Task: estimate the r2SCAN meta-GGA result for Fe4Co in I4/mmm.
Answer: magnetization M 2.48 μB/atom

Task: estimate the r2SCAN meta-GGA result for ScAgIn2 in No. 123.
Answer: modulus of elasticity in shear 38 GPa and Young's modulus 97 GPa

Task: estimate the r2SCAN meta-GGA result for the MgTi4Co5(110) surface in No. 123.
Answer: work function φ 4.25 eV

Q: What does Meep, on r²SCAN with the gap of HSE06 give for Sr3Ga3N5 in No. 2?
A: The zone efficiency of a planar lens at 532 nm is 55.5 %.

Task: estimate the Boltzmann equation in the hybrid HSE06 result for yttrium vanadate in No. 141 (temperature: 300).
Answer: HSE06-BTE ⟨κ_l⟩ at 300 K 8.91 W m⁻¹ K⁻¹, min. principal κ_L (300 K, BTE, HSE06) 7.68 W m⁻¹ K⁻¹, HSE06 Boltzmann-transport lattice thermal conductivity anisotropy (highest/lowest direction) at 300 K 1.48 and average phonon linewidth as a percentage of frequency at 300 K from a BTE calculation at the HSE06 level 1.88 %
Experimentally, it has a thermal conductivity of 9.5 W/(m K) (single crystal, along c, undoped, approximate literature average).

Q: What does r²SCAN+U give for Ag2ZnMnO4 in No. 10?
A: The compression modulus is 147 GPa.

Q: What does r2SCAN meta-GGA give for Hf3ZrN in No. 6?
A: The magnetization M is 0.00 μB/atom.

Task: estimate the Boltzmann equation in the hybrid HSE06 result for Zr3PdC in No. 63.
Answer: ratio of coherences' conductivity κ_C to total lattice thermal conductivity at 300 K (Boltzmann equation, HSE06) 1.26 % and average phonon linewidth as a percentage of frequency at 300 K from a BTE calculation at the HSE06 level 0.59 %

Q: What does a thermal average over PBEsol's bands (fitted to HSE06's, with spin-orbit coupling) give for AgAl3As2Te2 in No. 115 (remark: not converged)?
A: The valence-band conductivity effective mass based on HSE06 bands is 0.730 mₑ.

Task: estimate the r²SCANh result for BaTe2O6 in No. 63.
Answer: magnetization M 0.00 μB/atom

Task: estimate the vdW-DF3-opt2 result for K2N2Cl in No. 12.
Answer: D_calc 2.05 g/cc, energy above the lowest-energy combination of other phases 30 meV per atom and N(E_F) 0.47 per eV per atom

Task: estimate the r2SCAN meta-GGA result for LiCa4In3 in No. 166.
Answer: electron-phonon resistivity at 300 K 38.8 uOhm cm

Task: estimate the r2SCAN meta-GGA result for YSc(BO3)2 in No. 148.
Answer: r2SCAN-BTE κ_l ∥ a at 300 K 9.32 W m⁻¹ K⁻¹, κ_L along b at 300 K (r2SCAN, phonon BTE) 9.32 W m⁻¹ K⁻¹, lattice thermal conductivity κ_L in the c direction at 300 K from the phonon BTE with the r2SCAN functional 7.61 W m⁻¹ K⁻¹, phonon MFP at 50% of cumulative κ_L at 300 K from the Boltzmann transport equation with r2SCAN 34.8 nm, average LTC at 300 K excluding isotope scattering, from r2SCAN Boltzmann transport calculations 8.85 W m⁻¹ K⁻¹ and four-phonon (4ph) share of scattering among the phonons responsible for heat transport at 300 K from the Peierls–Boltzmann equation in r2SCAN 4.6 %

Task: estimate the r2SCAN meta-GGA result for the DyNi4Si(110) surface in No. 65 (spin-restricted).
Answer: E_surf 1.99 J/m²

Q: What does r²SCAN+rVV10 give for Pb3GeO5 in P21?
A: The modulus of elasticity in shear is 27 GPa and the Young's modulus is 66 GPa.

Task: estimate the r2SCAN meta-GGA result for Gd3GaO6 in Cmc21.
Answer: V/N 13.9 Å3/atom
When Gd3GaO6 (Cmc21) is measured, the volume is 13.90 Å³/atom (293 K, diffraction).

Q: What does AMSET without the carriers' screening of phonons (r²SCAN's bands fitted to HSE06's, with spin-orbit coupling) give for Ca3SnF2 in No. 62 (temperature: 600, bands: hse06, carriers: holes, doping: 19)?
A: The μ_h (AMSET, 600 K) is 2 cm² V⁻¹ s⁻¹, the hole mobility μ_h at 600 K along the second-highest-mobility axis (AMSET) is 2 cm² V⁻¹ s⁻¹, the Fröhlich scattering fraction for holes in the impurity-free crystal at 600 K is 93 %, the Fröhlich scattering rate for holes in the pristine material at 600 K is 427.2 per ps, the AMSET-calculated mobility at 600 K for a hole concentration of 10¹⁹ cm⁻³ is 2 cm² V⁻¹ s⁻¹ and the electrical conductivity σ computed with AMSET for 10¹⁹ cm⁻³ hole doping at 600 K is 3 S/cm.

Task: estimate the r2SCAN meta-GGA result for the ScHf5Si4(122) surface in No. 38.
Answer: E_surf 2.00 J/m²

Task: estimate the r²SCAN+U result for ZnNiMnO4 in No. 74.
Answer: V/N 10.2 Å3/atom

Task: estimate the r2SCAN meta-GGA result for Ag2SnTe2Se in No. 9.
Answer: computed band gap E_g 0.10 eV

Q: What does TASK give for Cd2SiS4 in I-42m?
A: The computed band gap E_g is 3.78 eV.

Task: estimate the AMSET without the carriers' screening of phonons (r²SCAN's bands fitted to HSE06's, with spin-orbit coupling) result for CuGaSnSe4 in No. 82.
Answer: Fröhlich scattering fraction for holes in the impurity-free crystal at 600 K 94 %, best-to-worst-axis S²σ ratio at 600 K from AMSET, at the hole concentration that maximises the best-axis S²σ 1.0, AMSET best-axis power factor S²σ at optimal hole doping at 600 K 19.9 μW/(cm K²), electrical conductivity σ computed with AMSET for 10¹⁹ cm⁻³ hole doping at 600 K 27 S/cm and AMSET-calculated mobility at 600 K for a hole concentration of 10¹⁹ cm⁻³ 17 cm² V⁻¹ s⁻¹

Q: What does r²SCAN+rVV10 give for Ba2Mn2Bi2O in P63/mmc?
A: The site magnetic moment (max.) is 3.66 μB, the saturation magnetization is 0.00 T and the energy of the lowest non-ferromagnetic order relative to the ferromagnetic state is -97 meV per magnetic atom.

Q: What does r²SCAN+rVV10 give for NaCuTiS3 in No. 62?
A: The phonon MFP at 50% of cumulative κ_L at 300 K from the Boltzmann transport equation with r2SCAN is 17.1 nm and the four-phonon (4ph) share of scattering among the phonons responsible for heat transport at 300 K from the Peierls–Boltzmann equation in r2SCAN is 15.0 %.

Q: What does rev-vdW-DF2 give for α-CF4 in C2/c?
A: The V/N is 13.4 Å3/atom.
Measurements on it find a volume of 13.32 Å³/atom (diffraction).

Q: What does Boltzmann equation in PET-MAD, on a structure that the potential relaxed and DFT didn't give for wurtzite-derived Mg2PN3 (temperature: 300)?
A: The off-diagonal fraction κ_OD/κ_L at 300 K (phonon Boltzmann transport, MLFF) is 1.70 %, the four-phonon scattering fraction for heat-carrying phonons at 300 K (BTE, MLIP) is 5.1 %, the thermal-conductivity-weighted median phonon mean free path at 300 K from the BTE with a machine-learning interatomic potential is 83.0 nm, the κ_ph(300 K) along a from Boltzmann transport with a machine-learned force field is 18.61 W m⁻¹ K⁻¹, the κ_L along b at 300 K (BTE, MLIP) is 24.20 W m⁻¹ K⁻¹ and the MLIP-based BTE lattice thermal conductivity along c at 300 K is 30.01 W m⁻¹ K⁻¹.

Q: What does DD-RSH-CAM with spin-orbit coupling give for SrLa2Se4 in No. 122?
A: The computed band gap E_g is 2.64 eV.

Task: estimate the r²SCAN+rVV10 result for the (11-20) surface of Hf2AuAl3 in R-3m.
Answer: work function φ 4.45 eV

Q: What does r²SCAN+D4 with the gap of HSE06, with independent particles give for Ge2As2Te5 in No. 164?
A: The film k at 193 nm is 1.24 and the thin-film refractive index (n) at λ = 193 nm is 1.16.

Q: What does r²SCAN+U give for CaWO4 in I41/a?
A: The formation energy per atom is -2.81 eV atom⁻¹.
When it is measured, the formation enthalpy is -381.5 kcal/mol, or -2.757 eV/atom (298 K, hydrogen reduction equilibrium).

Task: estimate the r²SCAN+rVV10 result for Mg2RuH6 in No. 225.
Answer: magnetization M 0.00 μB/atom

Task: estimate the r²SCAN with the gap of HSE06, with independent particles result for LiInSi2O6 in C2/c.
Answer: film k at 633 nm 0.00 and thin-film refractive index (n) at λ = 633 nm 1.68